1. Al$_{3}$As$_{4}$BiGa$_{2}$ in R3m, No. 160: PET-OMat-S (machine-learned potential) lowest q = 0 optical phonon frequency ν$_{opt}$ (minus sign if imaginary) 32.46 cm-1, Tr(κ$_{L}$)/3 at 300 K 11.46 W/m·K, phonon thermal conductivity κ$_{ph}$ in the plane normal to c at 300 K 14.87 W/m·K, lattice thermal conductivity in the c direction at 300 K 4.652 W/m·K, κ$_{l}$,avg (300 K, no isotope scattering) 11.56 W/m·K
2. Ag$_{2}$AsO$_{8}$PSr$_{2}$ in Amm2, No. 38: SOGGA11 average ε$_{∞}$ 3.212, directionally averaged long-wavelength refractive index 1.792
3. H$_{4}$KNS$_{4}$W in I$\bar{4}$, No. 82: rVV10 Hill-averaged shear modulus G$_{H}$ 3.11 GPa, isotropic Young's modulus in the Voigt–Reuss–Hill (VRH) scheme 8.72 GPa, elastic constant C$_{11}$ 17.44 GPa, elastic constant C$_{12}$ 13.71 GPa, elastic constant C$_{13}$ 10.86 GPa
4. ordered Sc$_{0.5}$Al$_{0.5}$N in R$\bar{3}$m, No. 166, under biaxial strain of +2% in the (0001) plane: PBEsol on HSE06 bands with spin–orbit coupling (remark: doubtful) μ$_{p}$ at 300 K (isotropic average) 323.8 cm²/(V s), mean mobility of holes parallel to the strained plane at 300 K 201.1 cm²/(V s), mobility of holes along the normal to the strained plane at T = 300 K 569.3 cm²/(V s)
5. Ag3UO4 in I4/mmm: TASK (remark: doubtful) DOS near E$_{F}$ (about ±0.2 eV) 0.270 states/eV per atom, electron spin polarization in an energy window around E$_{F}$ 93.87 %
6. Mo$_{2}$Rh$_{3}$RuSi$_{2}$ in I4mm, No. 107, ε_[110] = -2.4%, uniaxial: HSE06 hybrid DFT calculated VBM–CBM gap 0.00 eV
7. Sr2Pt3Ge in R-3m: r2SCAN meta-GGA DOS near E$_{F}$ (about ±0.2 eV) 0.475 states/eV per atom, Hill-averaged shear modulus G$_{H}$ 38.09 GPa, isotropic Young's modulus in the Voigt–Reuss–Hill (VRH) scheme 102.6 GPa, elastic constant C$_{11}$ 189.2 GPa, elastic constant C$_{12}$ 69.74 GPa, elastic constant C$_{13}$ 77.93 GPa
8. BGa$_{2}$LuRu$_{2}$ in P4/mmm, No. 123: DFT (PBEsol) DOS near E$_{F}$ (about ±0.2 eV) 0.309 states/eV per atom, Hill-averaged shear modulus G$_{H}$ 91.02 GPa, isotropic Young's modulus in the Voigt–Reuss–Hill (VRH) scheme 231.5 GPa, elastic constant C$_{11}$ 390.9 GPa, elastic constant C$_{12}$ 82.39 GPa, elastic constant C$_{13}$ 74.25 GPa
9. LiLuSeTe in P3m1, No. 156: PET-MAD-S 1.6 (machine-learned potential) lowest q = 0 optical phonon frequency ν$_{opt}$ (minus sign if imaginary) 83.17 cm-1, Tr(κ$_{L}$)/3 at 300 K 7.573 W/m·K, phonon thermal conductivity κ$_{ph}$ in the plane normal to c at 300 K 9.620 W/m·K, lattice thermal conductivity in the c direction at 300 K 3.479 W/m·K, κ$_{l}$,avg (300 K, no isotope scattering) 7.706 W/m·K
10. HfZr2MoN4 in P3m1: DFT (PBEsol) (remark: without LO-TO splitting) top zone-centre optical mode 619 cm-1
11. WZ InP, ε_[11$\bar{2}$0] = -1.6%, uniaxial: GFN1-xTB (tight binding) (remark: without LO-TO splitting) top zone-centre optical mode 340 cm-1; vs observed: unstrained InP (zinc blende (B3), F-43m): highest zone-centre phonon 306.9 cm⁻¹ (confocal micro-Raman)
12. AgAuSr in P$\bar{6}$m2, No. 187: r2SCAN meta-GGA mean atomic volume 26.0 A^3/atom
13. Ruddlesden-Popper Ba$_{2}$O$_{4}$Zr in I4/mmm, No. 139: r2SCAN meta-GGA (remark: doubtful: two programs disagree under PBEsol) minimum first-shell distance around Ba 2.629 angstrom
14. cubic BaSnO3 in Pm-3m: BEEF-vdW mean atomic volume 14.7 A^3/atom; vs observed: volume 13.87 Å³/atom (diffraction)
15. Pb3GeO in Imma: r2SCAN meta-GGA ΔE$_{f}$ -0.23 eV per atom
16. ordered In$_{0.5}$Al$_{0.5}$As$_{0.25}$Sb$_{0.75}$ in P3m1, No. 156: LC-ωPBE mean atomic volume 28.9 A^3/atom